Computed values

| Formula | Space group | Case | Method | Conduction-band effective mass [m₀] | measured |
|---|---|---|---|---|---|
| HfSiC2 | #156 | +1.6% isotropic strain within the (0001) plane | revPBE | 0.35 | - |
| B2 cesium bromide | - | at 2 GPa | r2SCAN+D3(BJ) | 0.50 | - |
| B1 magnesium oxide | - | under +4.5% shear between [001] and [110] | GGA-PBEsol | 0.34 | - |
| zinc blende cadmium selenide | - | -0.8% [001] uniaxial strain | GGA-PBEsol | 0.05 | CdSe (F-43m): electron mass 0.119 m_e (film, doped, 10.5 nm, 4.2 K, cyclotron resonance) |